ordered Ga1.5Al0.5O3 [No. 146], neutral Al-on-Ga antisite (Al_{Ga}) (site 1 of 3), simulation box of 40 atoms by PBE0@PBE → theoretical largest spacing between adjacent energy levels near the Fermi level 5.490 eV, theoretical energy gap between occupied and unoccupied states 5.490 eV; vs measured: Ga1.5Al0.5O3 (alloy, monoclinic beta, C2/m): band gap 5.15 eV (film, XPS energy loss onset)
ordered Hg0.5Zn0.5S [No. 186], neutral S-site vacancy (V_{S}) (next to 1 Hg and 3 Zn), simulation box of 32 atoms by PBE → theoretical largest spacing between adjacent energy levels near the Fermi level 0.760 eV, theoretical energy gap between occupied and unoccupied states 0.760 eV
HgZn3S4 [P-4m2], Sb substituting for Hg, under +1.2% of biaxial strain in the (001) plane (on the ordered crystal's own axes), 1 in 4 by HSE06 (remark: doubtful: the moment doesn't fit the electron count, so bands are partly filled on this k-mesh) → theoretical largest spacing between adjacent energy levels near the Fermi level 1.690 eV, theoretical energy gap between occupied and unoccupied states 0.000 eV, net spin magnetic moment per cell 0.750 Bohr magnetons, largest on-site spin moment 0.174 Bohr magnetons
SiP2 [Pbam] by PBE+D3 → theoretical largest spacing between adjacent energy levels near the Fermi level 0.608 eV, theoretical energy gap between occupied and unoccupied states 0.608 eV; vs measured: optical gap 1.89 eV (300 K, optical absorption)
calcite-type GaBO3 by HSE06@PBE → theoretical largest spacing between adjacent energy levels near the Fermi level 5.579 eV, theoretical energy gap between occupied and unoccupied states 5.579 eV
GaAl4As5 [Imm2] by PBE+D4 → theoretical largest spacing between adjacent energy levels near the Fermi level 1.606 eV, theoretical energy gap between occupied and unoccupied states 1.606 eV
CsRbCl2 [P4/mmm] by PBEsol → theoretical largest spacing between adjacent energy levels near the Fermi level 4.901 eV, theoretical energy gap between occupied and unoccupied states 4.901 eV
fluorite-type SrCl2 by LDA → theoretical largest spacing between adjacent energy levels near the Fermi level 4.851 eV, theoretical energy gap between occupied and unoccupied states 4.851 eV; vs measured: band gap 7.5 eV (Cl K and L2)